First-principles data

| Compound | Symmetry | Case | experimental value | Method | Remark | Calculated band gap [eV] |
|---|---|---|---|---|---|---|
| berlinite (AlPO4) | - | uniaxially strained by +3% along [11-20] | unstrained AlPO4 (phase not stated): optical gap = 8.1 eV | DFT-LDA | - | 5.71 |
| CuNbS3 | R3c | - | - | revPBE | - | 0.23 |
| willemite-II Si3N4 | I-43d | - | Si3N4 (amorphous): band gap = 5.0 eV (approximate value) | WC | - | 3.94 |
| hexagonal PdAu4Ag | P-6m2 | 12 GPa | - | DFT (PBEsol) | - | 0.00 |
| cubic BiCs3 | Fm-3m | 2 GPa | BiCs3 (phase not stated) at ambient pressure: band gap = 0.5 eV | PW91 | - | 1.15 |
| trigonal Mo3TiCN3 | P3m1 | +0.8% biaxial strain parallel to (0001) | - | DFT (r2SCAN) | - | 0.00 |
| monoclinic Ni3PtTi4Si4 | Pm | - | - | DFT (PBEsol) | - | 0.00 |
| CuAu-I-type GaAs0.5Sb0.5 | - | -1.2% biaxial strain parallel to (001) | unstrained GaAs0.5Sb0.5 (alloy, F-43m): band gap = 0.81 eV | PBE0 | - | 1.16 |
| tetragonal SnZrSr2O6 | I4/m | - | - | DFT (r2SCAN) | - | 4.81 |
| hexagonal AuPt | P-6m2 | +0.75% biaxial strain parallel to (0001) | unstrained Au0.5Pt0.5 (alloy): band gap = 0 eV (metallic, no gap) | DFT (PBE) | - | 0.00 |
| monoclinic ordered Na0.5Li0.5YTe2 | Cm | - | - | HSE06@PBE | - | 1.59 |
| YAlO3 | R-3c | +2.25% shear strain between [0001] and [1-100] | - | HSE06@PBE | - | 6.86 |
| orthorhombic SnSi11 | Pmm2 | at the lattice parameters of GeSi11 | - | DFT (PBEsol) | - | 0.00 |
| orthorhombic HfGeO4 | Cmmm | at the lattice parameters of TiGeO4 | - | vdW-DF-cx | - | 1.92 |
| monoclinic ScLiN2F2 | P21/c | - | - | DFT (PBE) | - | 0.00 |
| monoclinic ordered Hf0.5Ti0.5O2 | P21/m | - | Hf0.5Ti0.5O2 (orthorhombic, Pbcn): optical gap = 3.42 eV (film, annealed, indirect allowed transition, XPS Hf:Ti 0.38:0.62, optical absorption) | DFT (PBEsol) | - | 2.81 |
| TiO2 | Pnma | -4.5% biaxial strain in the (001) plane, other dimensions held | unstrained TiO2 (phase not stated): band gap = 3.2 eV | GLLB-SC | - | 5.47 |
| monoclinic ordered Ta0.5Nb0.5C | C2/m | at the lattice parameters of TaWC2 | - | LAK | - | 0.00 |
| cubic perovskite AlLaO3 | - | +4.5% biaxial strain parallel to (111) | unstrained AlLaO3 (rhombohedral perovskite, R-3c): band gap = 5.5 eV (single crystal, 300 K, VUV optical absorption) | hybrid DFT (HSE06) | - | 4.51 |
| monoclinic Au2Pt3Ag | C2 | - | - | DFT (PBEsol) | - | 0.00 |
| PtO2 | - | isolated sheet | - | HSE06@PBE | - | 3.27 |
| Co2NiSi3 | P-3m1 | on the lattice of Co2NiAl3 | - | LDA (VWN) | - | 0.00 |
| monoclinic LiSbSe2 | Cm | -3% biaxial strain parallel to (001) | - | WC | - | 0.00 |
| trigonal Al2ScGa3N6 | P31m | - | - | hybrid DFT (HSE06) | - | 4.10 |
| trigonal ordered Ga0.5Al0.5N | P3m1 | P3m1-ordered, unlike-pair fraction 33% | - | BLYP | - | 3.01 |
| Ba3SrTa2O9 | P-3m1 | - | - | DFT-LDA | - | 3.37 |
| paraelectric NbLiO3 | R-3c | 16 GPa | NbLiO3 (R3c) at ambient pressure: optical gap = 3.85 eV (optical absorption) | DFT (PBEsol) | - | 2.72 |
| Zn2SeTe | R3m | - | ZnSe0.5Te0.5 (alloy, F-43m): band gap = 2.12 eV | PBE0 | - | 1.94 |
| monoclinic ZrPbCu2Te4 | Pm | - | - | DFT (r2SCAN) | doubtful: the gap is so narrow that the bands may be crossed or inverted | 0.10 |
| orthorhombic ordered Hf0.25Ti0.75O2 | Cmmm | -3% biaxial strain parallel to (100) | - | GLLB-SC | - | 3.99 |
| cubic TiPbO3 | Pm-3m | - | - | GW (G0W0@LDA) | - | 2.81 |
| Pt3IrAl4 | R3 | +1% uniaxial strain along [0001] | - | DFT (PBEsol) | - | 0.00 |